Computed values

* orthorhombic Ag11CuSn4 [Pmm2], ε_biax = +2.4% in the (001) plane: GGA-PBE lattice parameter along the a axis 4.910 Å, cell length b 6.206 Å, c 10.21 Å, density 9.207 g/cm3, average nearest-neighbour interatomic distance 2.939 Å, minimum first-shell distance around Sn 2.925 Å
* Ba2YNbO6 [Fm-3m], +1.5% uniaxial strain along [111]: mBJ (remark: doubtful) orientationally averaged effective hole mass (harmonic average) 1.758 m_0
* trigonal FeNi5 [P-3m1]: EAM (force field) atomic volume 11.0 Å^3/atom
* ScYO3 [R-3c]: MACE-MPA-0 (machine-learned potential) heat of formation -3.45 eV/atom
* orthorhombic PbRu3O8 [Cmmm], ε_biax = -1.5% in the (001) plane: SevenNet-0 (machine-learned potential) energy relative to the unstrained structure 3.376 meV per atom, average in-plane stress (tensile positive) -3.100 GPa
* orthorhombic Sr6SiGeO2 [Pmma], (001) plane strained biaxially by +2.4%, remaining dimensions unchanged: GGA-PBE (remark: doubtful: the gap is so narrow that the bands may be inverted) orientationally averaged effective hole mass (harmonic average) 0.117 m_0
* NbSnO4 [R-3m]: GGA-PBEsol heat of formation -2.08 eV/atom
* tetragonal CaMgF4 [P4/mmm], ε_biax = -2% in the (100) plane: PBE0@PBE theoretical band-gap energy 9.21 eV
* orthorhombic TaCl2I2 [Immm], shear strain of +2.25% between the [010] and [100] directions: r2SCAN+rVV10 theoretical band-gap energy 1.35 eV
* hexagonal HfTaFe4 [P6_3mc], ε_biax = -0.75% in the (0001) plane: GGA-PBE (remark: doubtful) energy relative to the unstrained structure 1.260 meV per atom
* tetragonal In6P3As2Sb [P-4m2], -3.6% uniaxial strain parallel to [110]: GGA-PBEsol average transverse strain 1.347 %
* monoclinic ordered Si0.5Ge2.5N4 [Pm]: vdW-DF-cx CBM effective mass 0.30 m_0
* PbSnTe2 [Pmm2]: GGA-PBEsol density 7.469 g/cm3, average nearest-neighbour interatomic distance 3.151 Å, lattice parameter along the a axis 4.502 Å, cell length b 6.370 Å, c 4.505 Å, mean distance d_avg of the 6 nearest atoms from the Te site 3.185 Å
* SrPbAsBr [Pmm2], at 1.5 GPa: PBE+D3(BJ) atomic volume 39.8 Å^3/atom
* orthorhombic Ba3AlAs3 [Cmce], ε_biax = +3% in the (001) plane: PET-OMAD-S+D3(BJ) (machine-learned potential) atomic volume 31.9 Å^3/atom; vs measured: unstrained Ba3AlAs3 (Cmce): volume 32.33 Å³/atom (200 K, diffraction)
* SnPtS4 [C2/m], -1.5% biaxial strain in the (001) plane: HSE06@PBE theoretical band-gap energy 1.20 eV
* rhombohedral ordered ZnSe0.4Te0.6 [R3m]: GGA-PBE orientationally averaged effective hole mass (harmonic average) 0.187 m_0
* IrSi2 [Fm-3m]: GGA-PBEsol lowest ω_opt(Γ) (< 0 if imaginary) 268.1 cm-1
* TaV3O8 [Amm2], -0.5% uniaxial strain along [010]: GGA-PBEsol density of states within about 0.4 eV of the Fermi energy 0.404 states/eV per atom, spin polarization near E_F 79.70 %, maximum site-projected spin moment 1.615 μB, energy relative to the unstrained structure 0.152 meV per atom, σ_uniaxial (tensile > 0) -0.750 GPa
* cubic EuAu4Sb12 [Im-3]: PBE+U maximum site-projected spin moment 6.760 μB
* orthorhombic NbReS2Te2 [Pmn2_1]: LDA density of states within about 0.4 eV of the Fermi energy 0.395 states/eV per atom
* FeO [P42/mmc]: GGA-PBE (remark: not the ground state) atomic volume 10.2 Å^3/atom; vs measured: FeO (R-3m): volume 10.04 Å³/atom (12 K, diffraction)
* BaTiO2S [Pm]: revPBE (remark: doubtful: it includes the strain energy of another functional's geometry) heat of formation -2.56 eV/atom
* orthorhombic tin carbide (SnC) [Imm2]: PET-OMat-S (machine-learned potential) (remark: doubtful: it includes the strain energy of another functional's geometry) heat of formation 1.00 eV/atom